## VTiCN (R3m), -1% uniaxial strain along [1-100]
GFN1-xTB (tight binding) results
elastic strain energy: 0.660 meV per atom
uniaxial stress (tension positive): -3.105 GPa

## Co1 O4 Sb1 (No. 119), (100)-plane biaxial strain: +0.8%
DFT (PBE) results
remark: doubtful
magnetic moment: 0.17 μB per atom

## Bi1 Sb3 Se2 Te4 (No. 8), +1.5% uniaxial deformation along [010]
PBE+D3(BJ) results
cell volume per atom: 30.3 Å3/atom

## ordered In$_{0.375}$Al$_{0.625}$As (No. 156)
DFT-LDA results
calculated lowest direct bandgap: 0.566 eV

## Ge2 Ni1 Pd1 Pt2 Si2 (No. 6), +2.25% shear, axes [100] and [001]
DFT (PBEsol) results
nearest-neighbor distance averaged over all atoms: 2.399 Å
shortest Ge–neighbor distance in the first coordination shell: 2.413 Å
longest Ge–neighbour distance in the first coordination sphere: 2.615 Å

## titanium dioxide (No. 152)
SevenNet-0 (machine-learned potential) results
formation energy per atom: -3.05 eV/atom
measured: TiO2 (rutile, P42/mnm): formation enthalpy = -912 kJ/mol (298 K)

## Al5 Ti3 (No. 47)
WC results
calculated E$_{gap}$: 0.00 eV

## As2 Ba1 Zn2 (No. 62), +1.5% uniaxial deformation along [100]
PET-OMAD-S+D3(BJ) (machine-learned potential) results
elastic strain energy: 0.737 meV per atom
uniaxial stress (tension positive): 0.674 GPa

## Mo1 S4 Sn1 (No. 187)
rev-vdW-DF2 results
calculated E$_{gap}$: 0.00 eV

## hcp copper, (0001)-plane biaxial strain: +0.8%
DFT (PBE) results
cell volume per atom: 12.2 Å3/atom
measured: unstrained Cu (Fm-3m): volume = 11.50 Å³/atom (diffraction)

## GeSiO4 (P21), at 6 GPa
DFT (PBEsol) results
longest Si–neighbour distance in the first coordination sphere: 1.632 Å
(V − V$_0$)/V$_0$: -19.73 %

## Al6P3As2Sb (C2), +1.2% shear strain between [010] and [001]
HSE06@PBE results
calculated lowest direct bandgap: 1.779 eV

## cadmium indium sulfide (No. 227)
DFT (PBEsol) results
calculated lowest direct bandgap: 1.328 eV
measured: smallest direct gap = 2.62 eV (spinel, 300 K, allowed transition, optical)

## ordered Sn$_{0.5}$Si$_{0.5}$O$_2$ (No. 65), (100)-plane biaxial strain: +1.6%
DFT (PBE) results
remark: without LO-TO splitting
ω$_{max}$(Γ): 776 cm^-1

## Ga1 In1 O6 Sc2 (No. 146), +1.2% uniaxial deformation along [11$\bar{2}$0]
DFT (PBEsol) results
elastic strain energy: 1.032 meV per atom
uniaxial stress (tension positive): 2.595 GPa

## hcp magnesium (No. 194), (0001)-plane biaxial strain: +1%
EAM (force field) results
lowest Γ-point phonon frequency excluding acoustic modes (imaginary reported as negative): 144.5 cm^-1

## antifluorite sodium selenide, (110)-plane biaxial strain: +2%
DFT (PBEsol) results
calculated E$_{gap}$: 1.87 eV

## FeB2N3 (R32), -0.8% biaxial strain in the (0001) plane
rev-vdW-DF2 results
magnetic moment: 0.17 μB per atom

## gamma-iron
MACE-MPA-0 (machine-learned potential) results
remark: not the ground state
bulk modulus K: 63 GPa
measured: bulk modulus = 127 GPa (fcc, zero-pressure term of linear pressure fit, synchrotron X-ray diffraction)

## Cd1 Na1 Sb1 (No. 62), (001)-plane biaxial strain: +1.6%
DFT (r2SCAN) results
lowest Γ-point phonon frequency excluding acoustic modes (imaginary reported as negative): 37.23 cm^-1

## half-Heusler MnCoSb
DFT (PBE) results
cell volume per atom: 16.4 Å3/atom

## Au1 Li1 Te1 (No. 194)
HSEsol results
calculated E$_{gap}$: 0.25 eV

## Ca2 O6 Pt1 Ti1 (No. 12), (010)-plane biaxial strain: -0.5%
MACE-MPA-0+D3(BJ) (machine-learned potential) results
elastic strain energy: 0.676 meV per atom
mean in-plane normal stress in the tension-positive convention: -1.937 GPa

## C3 Hf8 N3 (No. 12), (001) biaxial strain, ε$_∥$ = +2%, ε$_⊥$ = 0
PET-OMAD-S (machine-learned potential) results
elastic strain energy: 15.84 meV per atom
mean in-plane normal stress in the tension-positive convention: 8.950 GPa